Simulation summary

formula & symmetry & theory & remark & result & measured \\
\hline
hexagonal LaRh3Cu2 intermetallic & P6/mmm, #191 & r2SCAN+rVV10 & the magnetic order is undecided & maximum on-site magnetic moment 0.24 μB; volume magnetization μ0M 0.00 T; absolute DOS spin polarization at EF 0.00 %; E(lowest non-FM order) − E(FM) -1 meV per magnetic atom & - \\
tetragonal Cr3Ni12Zn intermetallic & P4/mmm, #123 & r²SCAN & - & maximum on-site magnetic moment 2.54 μB; volume magnetization μ0M 0.11 T; absolute DOS spin polarization at EF 45 %; E(lowest non-FM order) − E(FM) -43 meV per magnetic atom & - \\
La3Co4Si4 & I-43m & PBEsol & the magnetic order is undecided & maximum on-site magnetic moment 0.24 μB; volume magnetization μ0M 0.06 T; absolute DOS spin polarization at EF 82 %; E(lowest non-FM order) − E(FM) 2 meV per magnetic atom & - \\
tetragonal Ni11Ge2Te4 & P4mm, #99 & r2SCAN+rVV10 & the magnetic order is undecided & maximum on-site magnetic moment 0.17 μB; volume magnetization μ0M 0.02 T; absolute DOS spin polarization at EF 2 %; E(lowest non-FM order) − E(FM) 0.0 meV per magnetic atom & - \\
orthorhombic potassium sodium iron oxide (KNa2FeO3) & Pnma, #62 & r2SCAN+U & - & maximum on-site magnetic moment 3.65 μB; volume magnetization μ0M 0.00 T; E(lowest non-FM order) − E(FM) -164 meV per magnetic atom & - \\
C14 ZrFe2 & P63/mmc & r²SCAN & - & maximum on-site magnetic moment 2.63 μB; volume magnetization μ0M 0.95 T; absolute DOS spin polarization at EF 14 %; E(lowest non-FM order) − E(FM) 126 meV per magnetic atom & ZrFe2 (Fd-3m): ordered moment 2.11 μB (for Fe, leaving out a diffuse negative magnetisation, at 4.2 K, by polarised neutron diffraction, on a single crystal), saturation moment per atom 1.153 μB (single crystal, 4.2 K, saturation magnetization) \\
monoclinic titanium vanadium oxide (Ti3V2O9) & C2/c, #15 & HSE06 & - & maximum on-site magnetic moment 1.45 μB; volume magnetization μ0M 0.00 T; E(lowest non-FM order) − E(FM) -5 meV per magnetic atom & - \\
MoGaSi & Cmcm & r²SCAN & - & maximum on-site magnetic moment 0.44 μB; volume magnetization μ0M 0.00 T; absolute DOS spin polarization at EF 0.00 %; E(lowest non-FM order) − E(FM) -19.2 meV per magnetic atom & - \\
triclinic lithium nickel vanadium oxide (Li7Ni5V6O24) & P-1, #2 & r2SCAN+U & the magnetic order is undecided & maximum on-site magnetic moment 1.64 μB; volume magnetization μ0M 0.26 T; absolute DOS spin polarization at EF 100 %; E(lowest non-FM order) − E(FM) 0.0 meV per magnetic atom & - \\
rhombohedral titanium fluoride (Ti2F) & R-3m, #166 & r²SCAN & the magnetic order is undecided & maximum on-site magnetic moment 0.37 μB; volume magnetization μ0M 0.00 T; absolute DOS spin polarization at EF 0.00 %; E(lowest non-FM order) − E(FM) -1 meV per magnetic atom & - \\
rhombohedral Fe3Ga2 intermetallic & R-3m, #166 & r²SCAN & - & maximum on-site magnetic moment 2.41 μB; volume magnetization μ0M 1.11 T; absolute DOS spin polarization at EF 36 %; E(lowest non-FM order) − E(FM) 13 meV per magnetic atom & - \\
monoclinic manganese tantalum selenide (Mn2TaSe6) & C2/m, #12 & r2SCAN+rVV10 & - & maximum on-site magnetic moment 3.51 μB; volume magnetization μ0M 0.40 T; absolute DOS spin polarization at EF 77 %; E(lowest non-FM order) − E(FM) 20 meV per magnetic atom & - \\
trigonal potassium niobium fluoride (K2NbF6) & P-3m1, #164 & r2SCAN+rVV10 & - & maximum on-site magnetic moment 0.47 μB; volume magnetization μ0M 0.00 T; E(lowest non-FM order) − E(FM) -5 meV per magnetic atom & - \\
SrCu4F12 & Im-3 & r²SCAN & - & maximum on-site magnetic moment 0.94 μB; volume magnetization μ0M 0.00 T; absolute DOS spin polarization at EF 0.00 % & - \\
monoclinic cobalt oxide (CoO2) & C2/m, #12 & r2SCAN+U & - & maximum on-site magnetic moment 0.88 μB; volume magnetization μ0M 0.00 T; E(lowest non-FM order) − E(FM) -11 meV per magnetic atom & - \\
orthorhombic Sn8CoCd7Cu16Te16S16 & Fmm2, #42 & r2SCAN+rVV10 & - & maximum on-site magnetic moment 2.16 μB; volume magnetization μ0M 0.00 T; E(lowest non-FM order) − E(FM) -5 meV per magnetic atom & - \\